Computed values

MoCrC2 (space group P63/mmc) | PET-OMat-S (machine-learned potential) | volume: 9.4 Å³ per atom
LaPd5 (space group P6/mmm), -1.5% biaxial strain in the (0001) plane | DFT (r2SCAN) | volume: 18.1 Å³ per atom; vs lab value: unstrained LaPd5 (P6/mmm): volume 17.97 Å³/atom (diffraction)
CaHF (space group F-43m) | PBE+rVV10L | volume: 13.5 Å³ per atom
L12 PtAu3 (space group Pm-3m) | PET-OMAD-S (machine-learned potential) | volume: 16.4 Å³ per atom
CaHgSb (space group P-62m) | DFT (PBEsol) | volume: 27.1 Å³ per atom
La2Au4AgGa (space group R-3m) | DFT (PBE) | volume: 22.8 Å³ per atom
MoSi2-type Cr2Al, ε_[110] = +1%, uniaxial | DFT (PBE) | volume: 12.6 Å³ per atom
Cd2Zn6S5Se3 (space group P3m1), +0.5% biaxial strain in the (11-20) plane | DFT (PBEsol) | volume: 21.8 Å³ per atom
ordered Ge0.375Si0.625 (space group Cmm2) | AM05 | volume: 21.1 Å³ per atom
wurtzite InAs (space group P63mc) | r²SCAN+D3(BJ) | volume: 28.0 Å³ per atom; vs lab value: InAs (F-43m): volume 27.79 Å³/atom (diffraction)
MnFeNi2 (space group Pmmm) | DFT (PBEsol) | volume: 10.9 Å³ per atom
Cd2SeTe (space group R3m), -1.5% biaxial strain in the (0001) plane | PET-OMat-S+D3(BJ) (machine-learned potential) | volume: 31.1 Å³ per atom
SiO2 (space group I41/amd) | DFT (LDA) | volume: 8.4 Å³ per atom; vs lab value: SiO2 (P3221): volume 12.57 Å³/atom (diffraction)
epsilon-Ag3Sn, ε_[001] = +0.8%, uniaxial | DFT (PBE) | volume: 19.5 Å³ per atom; vs lab value: unstrained Ag3Sn (Pmmn): volume 18.49 Å³/atom (diffraction)
ordered Sn0.25Ge0.75 (space group P-6m2) | DFT (PBEsol) | volume: 25.7 Å³ per atom
Zr3Ge3N8 (space group Imm2), ε_[001] = +1%, uniaxial | MACE-MPA-0 (machine-learned potential) | volume: 12.5 Å³ per atom
AlN (space group Fm-3m) | PBE+D3(BJ) | volume: 8.2 Å³ per atom; vs lab value: AlN (P63mc): volume 10.43 Å³/atom (diffraction)
ordered Ga0.5Al0.5P (space group P3m1) | GFN1-xTB (tight binding) | volume: 21.9 Å³ per atom
Rb4PCl (space group P-6m2) | PET-OMat-S (machine-learned potential) | volume: 38.8 Å³ per atom
zinc-blende InP (space group F-43m), -4.5% biaxial strain in the (001) plane | DFT (PBEsol) | volume: 24.3 Å³ per atom; vs lab value: unstrained InP (F-43m): volume 25.27 Å³/atom (diffraction)
α-LiAlO2, biaxial ε_∥ = +2%, (0001) plane | PBE+D3(BJ) | volume: 8.3 Å³ per atom; vs lab value: unstrained LiAlO2 (P41212): volume 10.52 Å³/atom (diffraction)
Sb2V2O7 (space group Imma) | PBE+U | volume: 12.3 Å³ per atom
HfSiC2 (space group Cm) | DFT (PBEsol) | volume: 12.7 Å³ per atom
Au3Cu3Sn5Bi (space group P3m1) | DFT (r2SCAN) | volume: 21.3 Å³ per atom
Ta2W3MoN6 (space group Amm2), +1.5% uniaxial strain along [010] | PET-MAD-S 1.6 (machine-learned potential) | volume: 10.4 Å³ per atom
Ta2O5 (space group Pmm2), P = 5 GPa | DFT (LDA) | volume: 11.9 Å³ per atom; vs lab value: Ta2O5 (Pmmm) at ambient pressure: volume 12.73 Å³/atom (diffraction)
Li2TaSbO6 (space group P4/m), at 12 GPa | PET-OMAD-S (machine-learned potential) | volume: 10.5 Å³ per atom
CaSO4 (space group F-43m), -2% uniaxial strain along [111] | PET-MAD-S 1.6 (machine-learned potential) | volume: 25.3 Å³ per atom; vs lab value: unstrained CaSO4 (Cmcm): volume 12.73 Å³/atom (diffraction)
SrGeO3 (space group R32), P = 5 GPa | rigid-ion Morse (force field) | volume: 12.2 Å³ per atom; vs lab value: SrGeO3 (C2/c) at ambient pressure: volume 15.91 Å³/atom (293 K, diffraction)
MgZnPI (space group P3m1), P = 8 GPa | PET-OMAD-S (machine-learned potential) | volume: 22.6 Å³ per atom
CsLaCl4 (space group R-3m), P = 6 GPa | SevenNet-0 (machine-learned potential) | volume: 29.0 Å³ per atom
beta-Ti3Au (space group Pm-3n) | WC | volume: 16.1 Å³ per atom; vs lab value: volume 16.54 Å³/atom (diffraction)